Calculated properties

Q: What does PBEsol give for VWTaO$_{6}$ in P4$_{2}$nm, no. 102 (remark: not the ground state)?
A: The total magnetic moment per atom is 0.11 μ_B/atom.

Task: estimate the PBEsol result for Cd$_{4}$Zn$_{3}$S$_{5}$Te$_{2}$ in R3m, no. 160 (at 1.5 GPa).
Answer: lowest ω$_{opt}$(Γ) (< 0 if imaginary) 14.23 1/cm

Task: estimate the r2SCAN+D3(BJ) result for BiSb$_{3}$Te$_{4}$Br$_{4}$ in Cm, no. 8.
Answer: formation energy from the elements -0.50 eV/atom

Task: estimate the EAM (force field) result for Ti$_{2}$TaW$_{5}$ in C2/m, no. 12 (+1.5% biaxial strain in the (001) plane).
Answer: volume 16.8 Å^3/atom

Task: estimate the evGW0@r2SCAN result for chalcopyrite zinc tin nitride (at 2.5 GPa).
Answer: calculated lowest direct band-gap energy E$_{dir}$ 1.034 eV

Task: estimate the HSE06 result for Gd$_{4}$P$_{3}$Sb in Cmmm, no. 65.
Answer: formation energy from the elements -1.60 eV/atom

Task: estimate the LDA result for Ga$_{4}$NP$_{3}$ in Pmm2, no. 25.
Answer: density of states N(E) averaged over approximately E$_{F}$ ± 0.2 eV 0.014 states/eV per atom

Q: What does HSE06 give for MgY2Ag in P4/mmm?
A: The volume is 25.8 Å^3/atom.

Task: estimate the LDA result for InAl4P4Sb in R3m (-1.5% uniaxial strain along [11-20]).
Answer: total energy per atom referenced to zero strain 1.781 meV atom⁻¹ and uniaxial normal stress (compression negative) -1.703 GPa

Q: What does HSE06 give for BaSn2Te3 in P-3m1?
A: The calculated band gap E$_{g}$ is 1.16 eV.

Task: estimate the r2SCAN result for GaBNP in Pmc2$_{1}$, no. 26.
Answer: polycrystalline transverse sound velocity 5.043 km s⁻¹ and elastic-constant Debye temperature T$_{D}$ 729.9 K

Q: What does HSE06 give for Na2Al2STeSe2 in C2 (using the Ag2Al2STeSe2 cell parameters)?
A: The calculated band gap E$_{g}$ is 3.78 eV.

Q: What does GW (G₀W₀@r2SCAN) give for KSeO$_{2}$F (potassium fluoroselenite) in P2$_{1}$/m, no. 11 (-0.8% uniaxial strain along [100])?
A: The calculated lowest direct band-gap energy E$_{dir}$ is 7.129 eV.

Task: estimate the r2SCAN+SOC result for HfPt$_{2}$Se$_{4}$Te$_{2}$ in P$\bar{3}$m1, no. 164 (remark: doubtful).
Answer: density of states N(E) averaged over approximately E$_{F}$ ± 0.2 eV 0.293 states/eV per atom

Task: estimate the PBEsol result for Zn$_{2}$GeO$_{4}$ (zinc germanate) in I$\bar{4}$2d, no. 122 (at 9 GPa).
Answer: static k value 12.2
When Zn2GeO4 (R-3) at ambient pressure is measured, the static permittivity is 7.02 (polycrystal, infrared dispersion analysis).

Q: What does LDA give for SnSi$_{6}$C in P3m1, no. 156 (at 10 GPa)?
A: The density of states N(E) averaged over approximately E$_{F}$ ± 0.2 eV is 0.207 states/eV per atom.

Q: What does PBEsol give for Y$_{2}$ScZn$_{3}$ in P4/mmm, no. 123?
A: The ab-plane ρ × λ is 11.08 10⁻¹⁶ Ω m², the bulk resistivity × MFP, c direction is 15.36 10⁻¹⁶ Ω m², the Poisson's ratio ν$_{H}$ in the Hill approximation is 0.280, the longitudinal acoustic velocity (polycrystalline average) is 4.625 km s⁻¹, the polycrystalline transverse sound velocity is 2.558 km s⁻¹ and the elastic-constant Debye temperature T$_{D}$ is 310.0 K.

Task: estimate the r2SCAN result for IrCu in R$\bar{3}$m, no. 166.
Answer: density of states N(E) averaged over approximately E$_{F}$ ± 0.2 eV 1.119 states/eV per atom, Fermi velocity averaged over the Fermi surface 3.888 10⁵ m/s, direction-averaged Drude plasma frequency 7.132 eV, ħω_p,ab 7.740 eV, unscreened plasma frequency along c 5.725 eV and directionally averaged resistivity–mean free path product 5.371 10⁻¹⁶ Ω m²

Task: estimate the PBEsol result for L21 Co$_{2}$FeSi (+2.25% biaxial strain in the (001) plane).
Answer: total magnetic moment per atom 1.30 μ_B/atom
When unstrained Co2FeSi (L2_1, Fm-3m) is measured, the saturation moment per atom is 1.477 μB (10.2 K).

Task: estimate the r2SCAN result for In$_{3}$GaAlSb$_{5}$ in R3m, no. 160 (+3% shear strain between [0001] and [1-100]).
Answer: lowest ω$_{opt}$(Γ) (< 0 if imaginary) 27.79 1/cm

Q: What does HSE06 give for RuNiP in P-62m (remark: doubtful: it includes the strain energy of another functional's geometry)?
A: The formation energy from the elements is -0.58 eV/atom.

Task: estimate the HSE06 result for RuPdNi2 in P4/mmm (remark: doubtful: a missing or small moment may come from starting with too little spin, or none).
Answer: bulk modulus 233 GPa

Q: What does r2SCAN give for NbZr$_{2}$C in Cmcm, no. 63 (+3% biaxial strain in the (010) plane, other dimensions held) (remark: without LO-TO splitting)?
A: The highest phonon wavenumber at q = 0 (without LO–TO splitting) is 448 1/cm.

Q: What does PBEsol give for Gd$_{3}$ScO in Pm$\bar{3}$m, no. 221 (at 6 GPa) (remark: not the ground state; without LO-TO splitting)?
A: The highest phonon wavenumber at q = 0 (without LO–TO splitting) is 385 1/cm.

Task: estimate the r2SCAN result for Rb$_{3}$TlCl$_{4}$ in I4/mmm, no. 139 (+3% biaxial strain in the (100) plane, other dimensions held).
Answer: average nearest-neighbour interatomic distance 3.282 Å, shortest center-to-vertex distance in the Tl coordination polyhedron 3.281 Å and distance from thallium to the furthest atom in its first coordination sphere 3.380 Å

Q: What does MS0 give for Zn4SSe2Te in Pmm2?
A: The volume is 23.4 Å^3/atom.

Q: What does LDA give for Mg2Sc2MoWO8 in C2/m (remark: not the ground state)?
A: The total magnetic moment per atom is 0.00 μ_B/atom.

Q: What does SevenNet-l3i5 (machine-learned potential) give for ZnHgTe$_{2}$ in P3m1, no. 156 (+3% biaxial strain in the (11-20) plane) (remark: without LO-TO splitting)?
A: The highest phonon wavenumber at q = 0 (without LO–TO splitting) is 153 1/cm.

Task: estimate the r2SCAN+rVV10 result for CsLiMgO$_{2}$ in C2/m, no. 12 (remark: doubtful).
Answer: directional harmonic mean hole mass ⟨1/m$_{h}$*⟩⁻¹ 3.070 mₑ

Q: What does r2SCAN give for SrCa$_{3}$Te$_{2}$S$_{2}$ in Cmmm, no. 65 (-0.75% biaxial strain in the (001) plane)?
A: The lowest ω$_{opt}$(Γ) (< 0 if imaginary) is 39.90 1/cm, the average high-frequency dielectric constant is 5.194 and the orientationally averaged refractive index in the long-wavelength limit is 2.279.

Q: What does r2SCAN give for Co$_{2}$Ni$_{3}$Ag in P4/mmm, no. 123 (-1.5% biaxial strain in the (001) plane)?
A: The ε$_{zz}$ (z normal to the (001) plane) is 1.926 %.

Task: estimate the MACE-MPA-0 (machine-learned potential) result for Ti$_{2}$W$_{2}$CN in Imm2, no. 44 (remark: doubtful: it relaxed to a cell whose proportions differ from the given one's by over 8%).
Answer: formation energy from the elements -0.57 eV/atom